{"formula": "Sr₃V₂AsO₇", "sg": "Cm", "case": "far pair", "xc": "DFT-PBEsol", "remark": "doubtful: the moment doesn't fit the electron count, so bands are partly filled on this k-mesh", "calculated largest energy gap near the Fermi level [eV]": 0.866, "calculated HOMO-LUMO energy gap ΔE_HL [eV]": 0.000}
{"formula": "ScAgZrSe₄", "sg": "Imma", "case": "neutral V_Sc, 28-atom cell", "xc": "DFT-HSE06", "calculated largest energy gap near the Fermi level [eV]": 0.945, "calculated HOMO-LUMO energy gap ΔE_HL [eV]": 0.000}
{"formula": "γ-PbGe₄O₉", "case": "neutral Pb_Ge (site 2 of 3), 28-atom cell", "xc": "DFT-HSE06", "calculated largest energy gap near the Fermi level [eV]": 4.165, "calculated HOMO-LUMO energy gap ΔE_HL [eV]": 4.165}
{"formula": "MgSe", "sg": "P42/mnm", "case": "Bi substituting for Se, 1 in 16", "observed": "undoped MgSe (zinc blende, F-43m): band gap = 4.05 eV (300 K)", "xc": "HISS", "calculated largest energy gap near the Fermi level [eV]": 1.552, "calculated HOMO-LUMO energy gap ΔE_HL [eV]": 1.552, "total spin moment per cell [μB]": 1, "highest spin magnetic moment among all atomic sites [μB]": 0.347}
{"formula": "Mg₃Zn₃S₄Se₂", "sg": "Cm", "xc": "DD-r2SCANH", "calculated largest energy gap near the Fermi level [eV]": 4.138, "calculated HOMO-LUMO energy gap ΔE_HL [eV]": 4.138}
{"formula": "Rb₂Cu₂HfTe₄", "sg": "C222", "case": "Se_Te, 1 in 16", "xc": "ωB97X", "calculated largest energy gap near the Fermi level [eV]": 6.593, "calculated HOMO-LUMO energy gap ΔE_HL [eV]": 6.593}
{"formula": "BaInVF₆", "sg": "P3m1", "case": "neutral vanadium self-interstitial, 27-atom cell", "xc": "DFT-HSE06", "calculated largest energy gap near the Fermi level [eV]": 1.831, "calculated HOMO-LUMO energy gap ΔE_HL [eV]": 0.164, "total spin moment per cell [μB]": 11, "highest spin magnetic moment among all atomic sites [μB]": 2.332}
{"formula": "hexagonal ZnSe", "case": "W_Zn, 1 in 18", "observed": "undoped ZnSe (hexagonal, P63mc): band gap = 2.79 eV", "xc": "B1WC", "remark": "doubtful: the k-mesh, or the interpolation on it, may be too coarse", "calculated largest energy gap near the Fermi level [eV]": 0.706, "total spin moment per cell [μB]": 2.004, "highest spin magnetic moment among all atomic sites [μB]": 2.007}
{"formula": "Na₂MgSnSe₄", "sg": "I-4", "case": "Pb_Na (site 1 of 2), 1 in 8", "xc": "DFT-r2SCAN", "calculated largest energy gap near the Fermi level [eV]": 1.671, "calculated HOMO-LUMO energy gap ΔE_HL [eV]": 0.000}
{"formula": "CsVI₃", "sg": "P6₃/mmc", "case": "neutral v_V, 30-atom cell", "xc": "DFT-HSE06", "remark": "not the ground state", "calculated largest energy gap near the Fermi level [eV]": 1.494, "calculated HOMO-LUMO energy gap ΔE_HL [eV]": 1.494, "total spin moment per cell [μB]": 13, "highest spin magnetic moment among all atomic sites [μB]": 2.816}
{"formula": "ilmenite-type MgTiO₃", "observed": "band gap = 3.7 eV (geikielite)", "xc": "PBE0", "calculated largest energy gap near the Fermi level [eV]": 6.064, "calculated HOMO-LUMO energy gap ΔE_HL [eV]": 6.064}
{"formula": "ScNbO₄", "sg": "C2/m", "case": "Fe_Sc, 1 in 6", "observed": "undoped ScNbO4 (monoclinic wolframite-type, P2/c): band gap = 4.8 eV (powder, UV-vis diffuse reflectance)", "xc": "DFT-HSE06", "calculated largest energy gap near the Fermi level [eV]": 4.090, "calculated HOMO-LUMO energy gap ΔE_HL [eV]": 4.090, "total spin moment per cell [μB]": 5, "highest spin magnetic moment among all atomic sites [μB]": 4.140}
{"formula": "ordered HfS₁.₅Te₀.₅", "case": "neutral V_S (site 1 of 3) in a sheet, 36-atom cell", "xc": "DFT-HSE06", "calculated largest energy gap near the Fermi level [eV]": 0.699, "calculated HOMO-LUMO energy gap ΔE_HL [eV]": 0.000}
{"formula": "SrSnO₃", "sg": "Imma", "case": "Ge_Sn, 1 in 6", "observed": "undoped SrSnO3 (Pnma): band gap = 4.0 eV (approximate value)", "xc": "DD-RSH-CAM", "calculated largest energy gap near the Fermi level [eV]": 4.743, "calculated HOMO-LUMO energy gap ΔE_HL [eV]": 4.743}
{"formula": "ordered WS₀.₅Se₁.₅", "sg": "Pmm2", "xc": "HSE06+D3(BJ)", "calculated largest energy gap near the Fermi level [eV]": 1.367, "calculated HOMO-LUMO energy gap ΔE_HL [eV]": 1.367}
{"formula": "Al₂B₄N₅As", "sg": "R3", "case": "Zn_Al (site 2 of 2), 1 in 8", "xc": "DFT-r2SCAN", "calculated largest energy gap near the Fermi level [eV]": 3.260, "calculated HOMO-LUMO energy gap ΔE_HL [eV]": 0.326}